Simulation summary

Within GGA-PBEsol, Ba₄Sc₄AsP₃ (I4mm, no. 107) is found to have an electronic DOS in a window of about ±0.4 eV centered on the Fermi energy of 1.050 states/eV per atom, a polycrystalline shear modulus in the Voigt-Reuss-Hill approximation of 13.44 GPa, a VRH Young's modulus of 34.29 GPa, a highest Gamma-point phonon wavenumber of the calculated cell of 315.2 cm-1, an energy relative to the composition-weighted average of BaScAs and BaScP in their P4/nmm forms of 1.405 meV per atom and a Poisson's ratio (Voigt–Reuss–Hill average) of 0.276.
Within r²SCAN, Ta₄ZrRh (P4/mmm, no. 123) (remark: doubtful) is found to have a ρλ along the c-axis of 13.36 10⁻¹⁶ Ω m².
Within HSE, MgZnO₂ (P4/nmm, no. 129) (-1.5% [100] uniaxial strain) is found to have a computed minimum direct energy gap of 4.715 eV. In the lab, MgZnO2 (alloy, P63mc) shows a band gap of 4.5 eV (film).
Within CHGNet 0.3.0 (machine-learned potential), ScSi₂ (Cmcm, no. 63) (remark: doubtful: it relaxed to a cell whose proportions differ from the given one's by over 8%) is found to have an average volume per atom of 17 Å³/atom. In experiments on ScSi2 (P6/mmm), the volume is 14.97 Å³/atom (diffraction).
Within PET-MAD-S 1.6 (machine-learned potential), SrCaNBr (R3m) is found to have a heat of formation of -1.6 eV per atom.
Within GGA-PBEsol, tetragonal Ru₂Ge₃ (+1.5% equibiaxial strain in (001)) is found to have a strain energy of 6.954 meV per atom and an average in-plane normal stress (+ tensile, − compressive) of 4.843 GPa.
Within r²SCAN, ZrRhSb (F4̄3m, no. 216) (+0.5% equibiaxial strain in (110)) is found to have a crystal density of 8.350 g cm⁻³, a mean nearest-neighbour (NN) spacing of 2.726 Å, a shortest Rh nearest-neighbour distance of 2.725 Å, a longest Rh–neighbour distance in the first coordination sphere of 2.740 Å and an ε_zz (z normal to the (110) plane) of -0.422 %.
MgAcGeBr (R-3m) (at 0.5 GPa) was studied in MACE-MPA-0+D3(BJ) (machine-learned potential) (remark: without LO-TO splitting), where its highest phonon wavenumber at q = 0 (without LO–TO splitting) equals 262 cm-1.
TiAl (P6₃/mmc, no. 194) was studied in MS2, where its computed E_g equals 0.0 eV. In experiments on TiAl (P4/mmm), the band gap is 0 eV (metallic, no gap).
Within GFN1-xTB (tight binding), SnSi₄Ge₅ (Imm2, no. 44) is found to have an average volume per atom of 24 Å³/atom.
Within r²SCAN, MgWPt₂ (P4/mmm, no. 123) is found to have a crystal density of 16.09 g cm⁻³, a mean nearest-neighbour (NN) spacing of 2.769 Å, a length of lattice vector a of 2.802 Å, a lattice constant c of 7.867 Å and an average W-site bond length (12 nearest neighbors) of 2.773 Å.
Within GGA-PBEsol, orthorhombic CaGeO₃ perovskite (-2.25% equibiaxial strain in (100), other strain components zero) is found to have a lowest optical phonon frequency at Γ (imaginary shown as negative) of 150.4 cm-1, a mean electronic dielectric constant ε_∞ of 4.381 and a directionally averaged long-wavelength refractive index of 2.093.